Calculated properties

Crystal & Space group & System & Functional & Remark & V/N [Å^3/atom] & observed \\
\hline
Cr$_6$NiPt & No. 200 & - & r2SCAN+rVV10 & - & 11.8 & - \\
CuNiAgIn & No. 25 & - & SevenNet-0 (machine-learned potential) & - & 15.3 & - \\
TiNi$_3$ & No. 225 & - & MACE-MPA-0 (machine-learned potential) & - & 11.8 & TiNi3 (P63/mmc): volume 11.67 Å³/atom (diffraction) \\
Ba$_4$PbSeI$_2$ & No. 10 & - & WC & - & 41.3 & - \\
Ca$_2$CdO$_3$ & No. 15 & - & HSE06 & - & 13.6 & - \\
NbP & No. 62 & - & HSE06 & - & 14.9 & - \\
ZrTi$_2$GeO$_8$ & No. 8 & under 5 GPa & PET-OMat-S (machine-learned potential) & - & 11.9 & - \\
Mo2Au & I4/mmm & at 20 GPa & r2SCAN & - & 15.0 & - \\
wurtzite BeO & - & under uniaxial strain of -2.4% in the [1$\bar{1}$00] direction & Tersoff (force field) & - & 7.3 & unstrained BeO (P63mc): volume 6.90 Å³/atom (diffraction) \\
MoOF$_4$ & No. 15 & - & BEEF-vdW & - & 16.0 & MoOF4 (P21/c): volume 15.25 Å³/atom (diffraction) \\
cubic perovskite RbCaF$_3$ & - & - & PBEsol & - & 17.5 & volume 17.56 Å³/atom (diffraction) \\
SrAg$_2$GeS$_2$Se$_2$ & No. 1 & P1 ordering, 56% unlike pairs & PBEsol & - & 23.3 & - \\
GeRuSi & No. 62 & - & PBEsol & - & 14.6 & - \\
Nb$_7$Ni & No. 166 & under uniaxial strain of +1% in the [11$\bar{2}$0] direction & PBEsol & - & 16.7 & - \\
Li$_3$AsSSe$_3$ & No. 38 & Cm ordering, 42% unlike pairs & MACE-MPA-0 (machine-learned potential) & doubtful: it relaxed to a cell whose proportions differ from the given one's by over 8% & 24.1 & - \\
ZnAl2O4 spinel & Fd-3m & +1.2% biaxial strain in the (111) plane & PBEsol & - & 9.7 & unstrained ZnAl2O4 (Fd-3m): volume 9.44 Å³/atom (diffraction) \\
BaZnIn & No. 187 & - & r2SCAN & - & 31.2 & - \\
Ta$_3$Cr$_4$ & No. 139 & - & PBEsol & - & 13.9 & - \\
CoAg$_3$Au$_3$In$_5$ & No. 156 & - & HSEsol & doubtful: the run may have ended in a false, metastable or unconverged electronic or spin state & 21.2 & - \\
W2VSnS8 & Imm2 & -1.5% biaxial strain in the (010) plane & r2SCAN+D3(BJ) & - & 18.5 & - \\
KSrSb & No. 194 & - & LDA & - & 32.5 & - \\
wurtz-stannite Cu$_2$ZnSiS$_4$ & - & under uniaxial strain of +4.5% in the [010] direction & MACE-MPA-0 (machine-learned potential) & - & 18.8 & unstrained Cu2ZnSiS4 (Pmn21): volume 18.26 Å³/atom (296 K, diffraction) \\
CaLaY2Te4 & P2/m & +1.6% uniaxial strain along [001] & BEEF-vdW & - & 31.8 & - \\
Hf2Pd3Au4 & C2/m & - & HSE06 & - & 17.0 & - \\